Computed values

Compound	Space group	System	Method	Remark	Result	expt.
Mo1 N5 Ti4	R-3m	(0001) biaxial strain, ε = +2%	GFN1-xTB (tight binding)	-	mean atomic volume 10 Å3/atom	-
Al1 Ni1 S7 Y3	P63	+2% (0001) biaxial strain, out-of-plane dimension fixed	PBE	not the ground state; doubtful	minimum first-shell coordination distance d_min of Ni 2.437 Å; longest Ni–neighbour distance in the first coordination sphere 2.464 Å	-
As4 Ga1 In3	Amm2	at 8 GPa	SCAN	-	calculated bandgap 0.2 eV	In0.75Ga0.25As (alloy, F-43m) at ambient pressure: band gap 0.57 eV (12 K, band-to-band photoluminescence peak)
Li13 Sn5	P-3m1	-	PBEsol	-	mean atomic volume 18 Å3/atom	volume 18.20 Å³/atom (diffraction)
Au6 Cd1 Li1	P4/mmm	shear strain of +3% between the [110] and [001] directions	PBEsol	doubtful	near-Fermi-level density of states (DOS, window half-width ≈ 0.2 eV) 0.302 states/eV per atom	-
Sn2Ge2SeTe3	Cm	-	PBE	doubtful: the gap is so narrow that the bands may be inverted	mh* (harmonic average over directions) 0.302 m₀	-
Sr2ZrSnO6	I4/m	+2% biaxial strain in the (110) plane, other dimensions held	PBE	doubtful	mh* (harmonic average over directions) 2.096 m₀	-
2H-cuprous aluminate	-	-3.6% (0001) biaxial strain, out-of-plane dimension fixed	r2SCAN	-	energy relative to the unstrained structure 35.05 meV per atom; direction-averaged in-plane stress σip (positive for tension) -17.10 GPa	-
L12 Pt3Ga	Pm-3m	-	MACE-MPA-0 (machine-learned potential)	-	polycrystalline longitudinal sound velocity 4.094 km/s; polycrystalline transverse sound velocity 1.897 km/s; ΘD (elastic) 256.0 K	-
Al1 Ga3 O6	R3	-	PBE	-	mean atomic volume 10 Å3/atom	-
Au1 In4	Ccce	shear strain of +3% between the [001] and [010] directions	PW91	-	near-Fermi-level density of states (DOS, window half-width ≈ 0.2 eV) 0.389 states/eV per atom	-
Ge1 Si3	P3m1	(10-10) biaxial strain, ε = +1%	GFN1-xTB (tight binding)	without LO-TO splitting	ω_max(Γ) 437 1/cm	Si0.75Ge0.25 (diamond-type random alloy, Fd-3m): highest zone-centre phonon 502 cm⁻¹ (film, 300 K, Raman scattering)
Au2 La1 Mn1	P4/mmm	(001) biaxial strain, ε = +2%	r2SCAN	-	net spin moment 1.1 Bohr magnetons per atom	-
N3 Nb2 Ta1	Cm	under uniaxial strain of +0.75% in the [010] direction	PBEsol	-	cell length a 7.639 Å; b 2.952 Å; unit-cell edge length c 5.816 Å; theoretical density 10.59 g/cc; average distance from each atom to its closest neighbor 2.210 Å; minimum first-shell coordination distance d_min of Ta 2.201 Å	-
γ-triphosphorus pentanitride	Imm2	(001) biaxial strain, ε = -1.2%	HSE06@PBE	-	calculated bandgap 4.1 eV	P3N5 (amorphous): optical gap 5.1 eV (film, approximate value)
Be4MnZn	F-43m	-	PBEsol	-	mean atomic volume 9 Å3/atom	-
Al3 Cu3 Rh2	P-6m2	-	PBE	-	mean atomic volume 15 Å3/atom	-
I2 K5 N1	P4/mmm	-	r2SCAN	doubtful: it includes the strain energy of another functional's geometry	formation energy -0.6 eV per atom	-
Mo1 N7 Nb6	R-3m	-	PBEsol	-	formation energy -1.1 eV per atom	-
Bi1 Ge2 V1	R3m	-	rev-vdW-DF2	-	mean atomic volume 22 Å3/atom	-
Sc2InAlO6	R3	-	PBEsol	-	lowest zone-center optical phonon frequency (negative if imaginary) 164.3 1/cm; mean high-frequency relative permittivity 4.488; directionally averaged long-wavelength refractive index 2.119; double refraction (ne − no) -0.058	-
trigonal barium disilicide	P-3m1	-	WC	-	near-Fermi-level density of states (DOS, window half-width ≈ 0.2 eV) 0.369 states/eV per atom	-
CrB-type CuZr	-	-	LAK	-	near-Fermi-level density of states (DOS, window half-width ≈ 0.2 eV) 0.901 states/eV per atom; average electron speed at the Fermi level 2.449 10⁵ m/s	-
manganese	P4132	-	PBE	-	near-Fermi-level density of states (DOS, window half-width ≈ 0.4 eV) 1.458 states/eV per atom	-
Br1 Mo1 P1 Zr1	Pmm2	-	PET-OMAD-S (machine-learned potential)	-	mean atomic volume 19 Å3/atom	-
Sn3Ge3N8	R3	-	PET-OMat-S+D3(BJ) (machine-learned potential)	-	mean atomic volume 13 Å3/atom	-
S1 Se3 Sn1 Ti1	-	2D sheet, uniaxial strain of +1% parallel to the shortest primitive vector	HSE06	-	WF 6.1 eV	-
La1 N2 Sc1	P4/mmm	cell parameters taken from LaLuN2	AM05	doubtful: differences from other cells or methods may come from unequal k-meshes, smearings or other settings; without LO-TO splitting	ω_max(Γ) 458 1/cm	-
Ag3 Cd1 Sn1 Zn3	Pmm2	-	PBE	-	calculated bandgap 0.0 eV	-
Co1 Fe1 In1 O4	Imma	-	PBE+U	-	net spin moment 0.3 Bohr magnetons per atom	-
Zn2Fe2Ta2O9	C2	-	r2SCAN	-	net spin moment 0.5 Bohr magnetons per atom	-
As1 In4 P2 Sb1	Pm	-	PET-OMat-S (machine-learned potential)	-	formation energy -0.2 eV per atom	-